{"compound": "YAB (YAl3(BO3)4)", "method": "r2SCANh", "calculated energy band gap [eV]": 7.10, "measured": "optical gap 7.5 eV (ultraviolet transmission cutoff)"}
{"compound": "gamma-Zn3(PO4)2", "space_group": "P2_1/c, #14", "method": "HSE06 hybrid DFT", "calculated energy band gap [eV]": 5.67}
{"compound": "Li3Ca2SbO6", "space_group": "Fddd, #70", "method": "DD-RSH-CAM with spin-orbit coupling", "calculated energy band gap [eV]": 6.95}
{"compound": "Sc10As3Te3", "space_group": "P-62m, #189", "method": "r2SCAN meta-GGA", "calculated energy band gap [eV]": 0.00}
{"compound": "Cs2AgGaF6", "space_group": "R-3m, #166", "method": "HSE06+D3", "calculated energy band gap [eV]": 4.97}
{"compound": "LaSiTe3", "space_group": "P21/c", "method": "r2SCAN meta-GGA", "calculated energy band gap [eV]": 1.72}
{"compound": "Ti4Ni3Ga", "space_group": "R-3m, #166", "method": "r2SCAN meta-GGA", "calculated energy band gap [eV]": 0.00}
{"compound": "YMg2In3", "space_group": "Pmmm, #47", "method": "r2SCAN meta-GGA", "calculated energy band gap [eV]": 0.00}
{"compound": "BaIn2Sb4", "space_group": "Pnma", "method": "r2SCAN meta-GGA", "calculated energy band gap [eV]": 0.41, "measured": "band gap 0.1 eV (approximate)"}
{"compound": "Cu3O2(BO3)", "space_group": "P2_1/c, #14", "method": "r2SCAN+U", "calculated energy band gap [eV]": 0.23}
{"compound": "CaCrO4", "space_group": "I4_1/amd, #141", "method": "HSE06 hybrid DFT", "calculated energy band gap [eV]": 3.70}
{"compound": "wurtzite-stannite Cu2MgSiSe4", "method": "DD-RSH-CAM with spin-orbit coupling", "calculated energy band gap [eV]": 2.75}
{"compound": "BaGa12O19", "space_group": "P6_3mc, #186", "method": "HSE06 hybrid DFT", "calculated energy band gap [eV]": 4.12}
{"compound": "InAlO3", "space_group": "P6_3/mmc, #194", "method": "HSEsol", "calculated energy band gap [eV]": 4.17}
{"compound": "MgMo2O4", "space_group": "F-43m", "method": "HSE06 hybrid DFT", "calculated energy band gap [eV]": 2.66}
{"compound": "TlBiO3", "space_group": "R3c, #161", "method": "r2SCANh", "calculated energy band gap [eV]": 2.76}
{"compound": "AgZn2AlSe4", "space_group": "I-42m", "method": "HSE06 hybrid DFT", "calculated energy band gap [eV]": 2.21}
{"compound": "CaGe4O9", "space_group": "C2, #5", "method": "r2SCANh", "calculated energy band gap [eV]": 5.03}
{"compound": "Zn3MoN4", "space_group": "Pmn21", "method": "HSE06 hybrid DFT", "calculated energy band gap [eV]": 3.30}
{"compound": "Ag3TeSe", "space_group": "R32", "method": "HSE06 hybrid DFT", "calculated energy band gap [eV]": 0.00}
{"compound": "Ga2Te2Se", "space_group": "Cc", "method": "r2SCAN+rVV10", "calculated energy band gap [eV]": 1.47, "measured": "Ga2Te2Se (defect zincblende with ordered vacancy planes, F-43m): band gap 1.22 eV (optical transmission and reflectance)"}
{"compound": "CaTi4O9", "space_group": "P4/n, #85", "method": "r2SCAN meta-GGA", "calculated energy band gap [eV]": 3.03}
{"compound": "Mg2Ge2As3P", "space_group": "C2, #5", "method": "HSE06 hybrid DFT", "calculated energy band gap [eV]": 1.83}
{"compound": "SrMg2P2", "space_group": "P-3m1, #164", "method": "HSE06 hybrid DFT", "calculated energy band gap [eV]": 2.11}